Within OFR2, Pt$_{5}$ScP (P4/mmm) is found to have a formation enthalpy of -0.86 eV/atom.
Within PBEsol, Mg4SSe3 (R3m) is found to have a formation enthalpy of -1.26 eV/atom.
Within PBEsol, MoWNb$_{2}$C$_{4}$ (Cm) is found to have a near-Fermi-level density of states (DOS, window half-width ≈ 0.2 eV) of 0.526 states/eV per atom, a G$_{H}$ of 179.8 GPa, a polycrystalline Young's modulus (Hill) of 456.9 GPa, a Voigt-Reuss-Hill Poisson ratio ν$_{VRH}$ of 0.271, a longitudinal wave velocity of the polycrystalline aggregate of 7.595 km/s and a shear sound speed (polycrystalline) of 4.260 km/s.
Within r²SCAN, MgAgAs-type NiLuSb is found to have an average volume per atom of 20.1 Å³/atom. In the lab, it shows a volume of 20.04 Å³/atom (diffraction).
Within MACE-MPA-0 (machine-learned potential), ZnAgTi$_{4}$ (P4/mmm) (remark: doubtful: it relaxed to a cell whose proportions differ from the given one's by over 8%) is found to have a G$_{H}$ of 42.55 GPa, a polycrystalline Young's modulus (Hill) of 113.6 GPa, an elastic constant C$_{11}$ of 194.3 GPa, an elastic constant C$_{12}$ of 56.58 GPa, an elastic constant C$_{13}$ of 99.60 GPa and an elastic constant C$_{33}$ of 132.2 GPa.
VMg$_{3}$O$_{4}$ (Cmmm) was studied in r²SCAN (remark: not the ground state), where its formation enthalpy equals -2.75 eV/atom.
Within GFN1-xTB (tight binding), 2H-SiGe (P = 4 GPa) (remark: without LO-TO splitting) is found to have an ω$_{max}$(Γ) of 362 cm⁻¹. As measured, Si0.5Ge0.5 (diamond-type random alloy, Fd-3m) has a highest zone-centre phonon of 490 cm⁻¹ (film, 300 K, Raman scattering).
MgCa$_{2}$O$_{3}$ (Immm) (P = 3 GPa) was studied in r²SCAN, where its average volume per atom equals 12.1 Å³/atom.
AlBP$_{2}$ (P-4m2) was studied in PET-OMAD-S (machine-learned potential), where its average volume per atom equals 15.7 Å³/atom.
Within WC, HgZn$_{2}$AgMg$_{2}$ (C2/m) is found to have an average volume per atom of 17.7 Å³/atom.
Within AM05, TiFeO3 (Amm2) is found to have a net magnetic moment μ of 0.80 μB/atom.
Al$_{2}$GaAs$_{3}$ (I-4m2) (with the lattice vectors of GaAl$_{2}$P$_{3}$) was studied in HSE06, where its calculated band-gap energy equals 1.87 eV.